GGA-PBEsol predicts that Na2S2Sr (P-3m1, no. 164) has an atomic volume of 24.2 Å^3/atom.
r²SCAN gives a free-standing 2D crystal of HfS6TaZr (-1.2% biaxial strain in its plane) (remark: doubtful) a work function of 5.30 eV.
GGA-PBEsol predicts that ScSi2 (Cmcm, no. 63) has a density of states N(E) averaged over approximately E_F ± 0.2 eV of 0.363 states/eV per atom, a Hill-averaged shear modulus G_H of 81.89 GPa, a modulus of elasticity (Hill average) of 193.2 GPa, a Poisson's ratio (Voigt–Reuss–Hill average) of 0.180, a longitudinal sound velocity v_l (polycrystalline) of 7.787 km s⁻¹ and a speed of sound (shear waves, polycrystal) of 4.867 km s⁻¹.
PET-OMAD-S (machine-learned potential) predicts that GeNiZr (Pnma, no. 62) (+3% uniaxial strain along [100], other dimensions held) has a strain-induced change in total energy of 9.674 meV atom⁻¹ and a σ (uniaxial, tension positive) of 6.655 GPa.
r²SCAN predicts that PRu (Pnma, no. 62) (at 8 GPa) has a longest P bond length in the first coordination shell of 2.699 angstrom and a ΔV/V_0 of -3.575 %.
As measured, GaTe0.5Se0.5 (alloy, monoclinic, C2/m) has a band gap of 1.8 eV (nanostructure, photoluminescence). mBJ predicts that Ga2TeSe (Ima2) (+1.5% biaxial strain in the (001) plane) has a calculated min. direct gap of 0.414 eV.
SOGGA11 predicts that Hf3N6WZr2 (P3m1, no. 156) has an atomic volume of 11.4 Å^3/atom.
rVV10 predicts that AlGa3S4Sn4 (Pm, no. 6) (at 4.5 GPa) (remark: doubtful: the cells may differ in a second way, such as a distortion that only some of them made, so their differences needn't come from the stated change) has a density of states N(E) averaged over approximately E_F ± 0.4 eV of 0.278 states/eV per atom.
Measurements on unstrained CGaTi2 (MAX phase, P63/mmc) find a = 3.07, c = 13.52 Å. r²SCAN predicts that CGaTi2 MAX phase (P6_3/mmc, no. 194) (-3% biaxial strain in the (11-20) plane) has a cell length a of 3.014 angstrom, a unit-cell edge length c of 12.96 angstrom, a volumetric mass density of 5.653 g/cc, a mean NN distance of 2.236 angstrom, a minimum distance from C to its nearest neighbors of 2.067 angstrom and a longest C bond length in the first coordination shell of 2.109 angstrom.
GGA-PBEsol gives Cs2F6NaZn (Fm-3m, no. 225) (+0.5% biaxial strain in the (111) plane) a strain-induced change in total energy of 0.190 meV atom⁻¹ and a mean in-plane stress (negative in compression) of 0.364 GPa.
GW (G₀W₀@HSE06) gives Ga3AlN3P (R3m) a calculated min. direct gap of 1.297 eV.
r2SCAN+D3(BJ) gives C8H21NO4S (P-1, no. 2) a calculated energy band gap of 6.47 eV.
r²SCAN gives Cl6FeTl (R-3, no. 148) (spins up-up-down) a net spin moment of 0.21 μB per atom.
GGA-PBEsol gives CdPt3Sb4Sr2 (P-4m2, no. 115) (remark: without LO-TO splitting) a top zone-centre optical mode of 188 cm^-1.
r2SCAN+D3(BJ) predicts that S5Te3V2W2 (Pm, no. 6) (-0.75% biaxial strain in the (100) plane) has a cell length a of 5.719 angstrom, a lattice parameter b of 3.262 angstrom, a unit-cell edge length c of 13.18 angstrom, a volumetric mass density of 6.846 g/cc, a mean NN distance of 2.440 angstrom and a minimum distance from V to its nearest neighbors of 2.304 angstrom.
HSE predicts that Ba4In3Mg (R-3m, no. 166) has a calculated energy band gap of 0.00 eV.